{"compound": "Ti5Co", "space_group": "Cmmm", "method": "hybrid DFT (HSE06)", "volume [Å³ per atom]": 16}
{"compound": "AlPt2In", "space_group": "Pmm2", "method": "PET-OMat-S (machine-learned potential)", "volume [Å³ per atom]": 19}
{"compound": "RhAgCu4", "space_group": "P4/mmm", "method": "BEEF-vdW", "volume [Å³ per atom]": 14}
{"compound": "MgMo2O4", "space_group": "Fd-3m", "system": "at 9 gigapascals", "method": "hybrid DFT (HSE06)", "volume [Å³ per atom]": 10}
{"compound": "MgPd2Al", "space_group": "Fm-3m", "method": "MS2", "volume [Å³ per atom]": 15}
{"compound": "YVO4", "space_group": "P2/c", "method": "hybrid DFT (HSE06)", "volume [Å³ per atom]": 12, "experiment": "YVO4 (I41/amd): volume = 13.28 Å³/atom (diffraction)"}
{"compound": "Au3Cu", "space_group": "Pm-3m", "system": "+2% (110) biaxial strain", "method": "HISS", "volume [Å³ per atom]": 17, "experiment": "unstrained Au3Cu (Pm-3m): volume = 17.07 Å³/atom (diffraction)"}
{"compound": "Mg5ZnSe", "space_group": "P4/mmm", "method": "AM05", "volume [Å³ per atom]": 22}
{"compound": "Nb2S", "space_group": "P4/nmm", "system": "+3% uniaxial strain along [110]", "method": "rVV10", "volume [Å³ per atom]": 18}
{"compound": "Mg2TiZn6", "space_group": "P6/mmm", "method": "DFT-PBEsol", "volume [Å³ per atom]": 15}
{"compound": "ZnO", "space_group": "I4/m", "method": "hybrid DFT (HSE06)", "volume [Å³ per atom]": 14, "experiment": "ZnO (P63mc): volume = 11.90 Å³/atom (293 K, diffraction)"}
{"compound": "NaHS", "space_group": "I4/m", "system": "-2.4% (001) biaxial strain", "method": "DFT-PBEsol", "volume [Å³ per atom]": 16}